DFT results

[HSEsol] Tl2Se in P-3m1: average volume per atom = 31.3 A^3/atom
[r2SCAN] MnSe in P63mc: average volume per atom = 25.0 A^3/atom [measured: volume = 24.70 Å³/atom (diffraction)]
[r2SCAN, from the optical spectrum] orthorhombic Sc4As3S in Cmmm, No. 65: plasma frequency of the Drude term = 3.94 eV
[r2SCAN] orthorhombic SrPtIn in Pnma, No. 62, (1 0 1)-oriented surface: work function φ = 2.64 eV